Calculated properties

We ran DFT-r2SCAN on ordered In0.5Al0.5N (P-4m2, No. 115) and found that its V/N is 12.8 Å³/atom.

We ran DFT-PBEsol on MgLaLuO4 (I4mm) and found that its V/N is 12.4 Å³/atom.

When GeScBiTe4 (I-4m2, No. 119) is calculated with PET-MAD-S 1.6 (machine-learned potential), the V/N is 32.1 Å³/atom.

When Cu3Rh (Cmme, No. 67) (4 GPa) is calculated with DFT-PBEsol, the V/N is 12.1 Å³/atom.

We ran MACE-MPA-0 (machine-learned potential) on CrRuCN (P6_3mc, No. 186) and found that its V/N is 8.6 Å³/atom.

When Cr3CP (Cmcm, No. 63) is calculated with DFT-PBE, the V/N is 10.6 Å³/atom.

When Re7W3 (P3m1, No. 156) is calculated with MACE-MPA-0 (machine-learned potential), the V/N is 15.5 Å³/atom.

We ran Tersoff (force field) on zinc-blende GaAs (F-43m) (-1% uniaxial strain along [001]) and found that its V/N is 22.5 Å³/atom. In experiments on unstrained GaAs (F-43m), the volume is 22.59 Å³/atom (diffraction).

We ran revPBE on ilmenite-type MnSnO3 (R-3, No. 148) (5 GPa) and found that its V/N is 12.3 Å³/atom. When MnSnO3 (R-3) at ambient pressure is measured, the volume is 12.02 Å³/atom (diffraction).

We ran DFT-PBEsol on Li5NbO5 (C2/m) and found that its V/N is 9.6 Å³/atom.

We ran DFT-PBE on Ti2MoN3 (P-3m1) and found that its V/N is 9.8 Å³/atom.

We ran DFT-PBE on Cr2Ta (P6_3/mmc, No. 194) and found that its V/N is 13.9 Å³/atom. In experiments on it, the volume is 14.11 Å³/atom (diffraction).

We ran PBE+D3(BJ) on GeS2 (P4_2/nmc, No. 137) ((001) plane strained biaxially by -4.5%) and found that its V/N is 20.7 Å³/atom. When unstrained GeS2 (I-42d) is measured, the volume is 22.88 Å³/atom (diffraction).

We ran DFT-PBE on wurtzite CuCl (P63mc) (-1.6% uniaxial strain along [1-100]) and found that its V/N is 19.9 Å³/atom. Experiment gives unstrained CuCl (P63mc) a volume of 21.25 Å³/atom (diffraction).

When CoGe (R-3m, No. 166) is calculated with PET-OMat-S (machine-learned potential), the V/N is 12.9 Å³/atom.

When Sn2NiAu (P-3m1, No. 164) is calculated with DFT-PBE, the V/N is 20.2 Å³/atom.